DFT results

We ran CHGNet 0.3.0 (machine-learned potential) on Co₃HgMg₂O₆ (space group P3m1, #156) (remark: without LO-TO splitting) and found that its highest zone-center phonon frequency is 448 cm⁻¹.
When CdPbSSe (space group R3m, #160) is calculated with MACE-MPA-0 (machine-learned potential) (remark: without LO-TO splitting), the highest zone-center phonon frequency is 193 cm⁻¹.
When AgAlCs₂F₆ (space group Fm3̄m, #225) is calculated with MACE-MPA-0 (machine-learned potential) (remark: without LO-TO splitting), the highest zone-center phonon frequency is 491 cm⁻¹.
We ran PBE on L12 Pt₃Sc (space group Pm3̄m, #221) (remark: without LO-TO splitting) and found that its highest zone-center phonon frequency is 219 cm⁻¹.
We ran PBEsol on 9R Li (space group R-3m) (-1% uniaxial strain along [0001]) (remark: without LO-TO splitting) and found that its highest zone-center phonon frequency is 291 cm⁻¹.
We ran MACE-MPA-0 (machine-learned potential) on AlAuS₂ (space group P3̄m1, #164) (remark: without LO-TO splitting) and found that its highest zone-center phonon frequency is 347 cm⁻¹.
We ran rVV10 on AuO₂ (space group P4₂/mnm, #136) (remark: without LO-TO splitting) and found that its highest zone-center phonon frequency is 586 cm⁻¹.
We ran GFN1-xTB (tight binding) on AlB₃N₂P₂ (space group P3m1, #156) (remark: without LO-TO splitting) and found that its highest zone-center phonon frequency is 1097 cm⁻¹.
We ran MACE-MPA-0 (machine-learned potential) on TiWIr2 (space group P4/mmm) (remark: without LO-TO splitting) and found that its highest zone-center phonon frequency is 215 cm⁻¹.
We ran r2SCAN+rVV10 on graphite (C) (space group P6₃/mmc, #194) (remark: without LO-TO splitting) and found that its highest zone-center phonon frequency is 1573 cm⁻¹. In the lab, C (P63/mmc) shows a highest zone-centre phonon of 1338 cm⁻¹ (polycrystal, UV Raman).
When C-type La₂O₃ is calculated with r²SCAN (remark: without LO-TO splitting), the highest zone-center phonon frequency is 512 cm⁻¹. In experiments on La2O3 (P-3m1), the highest zone-centre phonon is 408 cm⁻¹ (single crystal, Raman spectroscopy).
We ran PBE on a 2D sheet of Sb₂SnTe₄ (both in-plane lattice constants changed by -0.8%) (remark: without LO-TO splitting) and found that its highest zone-center phonon frequency is 166 cm⁻¹.
We ran PET-MAD-S 1.6 (machine-learned potential) on Al₃GaIn₂N₆ (space group Cm, #8) (remark: without LO-TO splitting) and found that its highest zone-center phonon frequency is 751 cm⁻¹.
When ZrRuN2 (space group R-3m) (-2% biaxial strain in the (0001) plane) is calculated with PET-OMAD-S+D3(BJ) (machine-learned potential) (remark: without LO-TO splitting), the highest zone-center phonon frequency is 641 cm⁻¹.
When Rh₂Th (space group P6₃/mmc, #194) (P = 4.5 GPa) is calculated with r²SCAN (remark: without LO-TO splitting), the highest zone-center phonon frequency is 157 cm⁻¹.
We ran PBEsol on Cs₂I₆Zr (space group Fm3̄m, #225) (remark: without LO-TO splitting) and found that its highest zone-center phonon frequency is 180 cm⁻¹.
We ran PET-OMAD-S+D3(BJ) (machine-learned potential) on wurtzite InSb (space group P6₃mc, #186) (biaxial ε∥ = +3.6%, (112̄0) plane) (remark: without LO-TO splitting) and found that its highest zone-center phonon frequency is 172 cm⁻¹. In the lab, unstrained InSb (zinc blende, F-43m) shows a highest zone-centre phonon of 180 cm⁻¹ (Raman spectroscopy).
When IrS₂ (space group Pa3̄, #205) is calculated with PBEsol (remark: without LO-TO splitting), the highest zone-center phonon frequency is 414 cm⁻¹.
We ran r²SCAN on Al₂BInP₄ (space group P3m1, #156) (+1.5% strain along [0001], no Poisson relaxation) (remark: without LO-TO splitting) and found that its highest zone-center phonon frequency is 678 cm⁻¹.
We ran PBEsol on GeSi5N8 (space group F-43m) (remark: without LO-TO splitting) and found that its highest zone-center phonon frequency is 960 cm⁻¹.
We ran optB88-vdW on InGaPSb (space group R3m) (remark: without LO-TO splitting) and found that its highest zone-center phonon frequency is 311 cm⁻¹.
When FeP (space group F4̄3m, #216) is calculated with PBE (remark: without LO-TO splitting), the highest zone-center phonon frequency is 446 cm⁻¹.
We ran PBEsol on Pd₃Ru (space group Pm3̄m, #221) (remark: without LO-TO splitting) and found that its highest zone-center phonon frequency is 226 cm⁻¹.
We ran PET-MAD-S 1.6 (machine-learned potential) on C₃NbSi₂ (space group P3m1, #156) (remark: without LO-TO splitting) and found that its highest zone-center phonon frequency is 856 cm⁻¹.